Simulation summary

ZnCdIn4Se8 [C2], -1% axial strain in the [001] direction by DFT-PBEsol -> hole mass (harmonic mean over directions) 0.211 m_e, energy relative to the unstrained cell 0.450 meV/atom, uniaxial stress, positive in tension -0.487 GPa
CoPtNi2 [Cmmm] by EAM (force field) -> shear modulus (Hill average) 63.35 GPa, Young's modulus (Hill average) 171.9 GPa, Poisson's ratio (Hill average) 0.357, longitudinal speed of sound in a polycrystal 4.629 km/s, transverse speed of sound in a polycrystal 2.183 km/s, elastic Debye temperature 323.1 K
BaSrTi2O6 [P4mm], +1.6% biaxial strain in (001), no Poisson relaxation by DFT-r2SCAN -> calculated band gap 2.2 eV [measured: Ba0.5Sr0.5TiO3 (alloy, Pm-3m): optical gap 3.05 eV (film, spin-coated at 5500 rpm on Si, annealed at 850 C, Tauc plot from reflectance)]
Ca3TiCAs2 [P-6m2] by DFT-PBE (remark: not the ground state) -> net magnetic moment 0.2 μB per atom
Sr2OCl2 [Cmmm] by DFT-PBE -> mean electron effective mass 0.60 electron masses
HfMo3S8 [P-6m2], on the lattice of TiMo3S8 by PBE+D3(BJ) -> mean distance to the nearest neighbour 2.421 Å, mean distance from the Hf site to its 6 nearest neighbours 2.473 Å
LuScTaNbO8 [P2] by DFT-PBE -> hole mass (harmonic mean over directions) 2.207 m_e
LaFe2AsN [Cmcm], biaxial ε∥ = +2%, (100) plane by MS2 -> density of states within about 0.2 eV of the Fermi level 0.607 states/eV per atom
Cu3Ni [I4/mmm] by DFT-PBEsol -> density of states within about 0.2 eV of the Fermi level 0.459 states/eV per atom, mean Fermi velocity 5.594 10⁵ m/s
MoSeTe [P-6m2], biaxial ε∥ = -1%, (0001) plane by DFT-r2SCAN -> calculated band gap 0.6 eV
Cu3GeSe4, sheet, on the lattice of Sn3GeSe4 by DFT (LDA) (remark: doubtful) -> work function 5.8 eV
ordered Hf0.25Zr0.75O2 [P-4m2], -2% axial strain in the [110] direction by HSE06@PBE -> calculated band gap 6.2 eV
Pb3STe2 [I4/mmm] by MACE-MPA-0 (machine-learned potential) -> shear modulus (Hill average) 19.70 GPa, Young's modulus (Hill average) 50.47 GPa, elastic constant C11 62.96 GPa, elastic constant C12 36.26 GPa, elastic constant C13 14.14 GPa, elastic constant C33 90.33 GPa
PbBeS2 [P3m1] by r²SCAN+rVV10 -> volume 22 Å³ per atom
anticotunnite Na2S by mBJ -> mean electron effective mass 0.41 electron masses
ScHf2TaO8 [I-4], biaxial ε∥ = +3%, (001) plane by DFT-PBEsol -> volume 11 Å³ per atom
Hf2NbO6 [P-3m1], -1.5% axial strain in the [1-100] direction by DFT-PBEsol -> mean transverse strain 0.602 %
MoCrS2Se2 [P3m1], biaxial ε∥ = -2.4%, (0001) plane by DFT (LDA) -> calculated band gap 0.4 eV
Sr4Ti3O10 [I4/mmm], +1.6% uniaxial strain along [100] by DFT-PBEsol -> volume 13 Å³ per atom
NiCo2Si2 [P3m1] by LAK -> density of states within about 0.2 eV of the Fermi level 0.667 states/eV per atom
InSe [P6_3/mmc] by revPBE -> density of states within about 0.2 eV of the Fermi level 0.343 states/eV per atom
Pb2TiCrO6 [P4/mmm] by PBE+rVV10L -> net magnetic moment 0.2 μB per atom
Ta2O5 [Cmmm] by GLLB-SC -> calculated smallest direct gap 5.022 eV [measured: Ta2O5 (Amm2): band gap 4.0 eV (powder, diffuse reflectance)]
wurtzite ZnTe by DFT (LDA) -> calculated band gap 1.3 eV [measured: ZnTe (P63mc): band gap 2.3 eV (nanostructure, micro-photoluminescence of single nanowires at room temperature)]